Simulation summary

HSE06+D3 predicts that a two-dimensional crystal of monoclinic ordered W₀.₅Mo₀.₅SSe in P2/m (2 layers) has a calculated bandgap of 1.7 eV. Experiment gives W0.5Mo0.5SSe (alloy, P63/mmc) an optical gap of 1.74 eV (nanostructure, UV-Vis absorbance). DFT-PBEsol gives the orthorhombic HfZr₃NbN₅ (010) surface in Imm2 (6.8 Å film) a calculated bandgap of 0.0 eV. HSE12s predicts that the cubic LaOH (110) surface in F4̄3m (6.0 Å film) has a calculated bandgap of 4.0 eV. DFT (LDA) gives the cubic Rh₂NiAl (110) surface in Fm3̄m (6.2 Å film) a calculated bandgap of 0.0 eV. hybrid DFT (HSE06) gives orthorhombic Ca₃TaN₃ in Cmcm a calculated bandgap of 1.2 eV. hybrid DFT (HSE06) predicts that the monoclinic Zr₂RhAu₆ (001) surface in C2/m (6.2 Å film) has a calculated bandgap of 0.0 eV. hybrid DFT (HSE06) predicts that LiCN in Pnma has a calculated bandgap of 7.2 eV. DFT (LDA) gives the orthorhombic TlFeBr₃ (001) surface in Pnma (22.6 Å film) a calculated bandgap of 0.0 eV. hybrid DFT (HSE06) predicts that the cubic YRhSb (110) surface in F4̄3m (11.4 Å film) has a calculated bandgap of 0.0 eV. DFT (r2SCAN) gives wurtzite magnesium sulphide a calculated bandgap of 4.2 eV. hybrid DFT (HSE06) gives RbK5AsBi in P-6m2 a calculated bandgap of 0.3 eV. r²SCAN+SOC gives the trigonal Mg₆Pd₂Cu (112̄0) surface in P3̄m1 (4.6 Å film) a calculated bandgap of 0.0 eV. DFT (r2SCAN) gives the tetragonal LiUN₂ (001) surface in I4₁/amd (16.5 Å film) a calculated bandgap of 0.2 eV. hybrid DFT (HSE06) predicts that the hexagonal ScAuIn (101̄0) surface in P6̄2m (11.0 Å film) has a calculated bandgap of 0.0 eV. HSE06+D3 predicts that monoclinic ordered Bi₂S₀.₅Te₂.₅ in Cm has a calculated bandgap of 0.9 eV. HISS gives the tetragonal FeIrPt₆ (100) surface in I4/mmm (5.8 Å film) a calculated bandgap of 0.0 eV.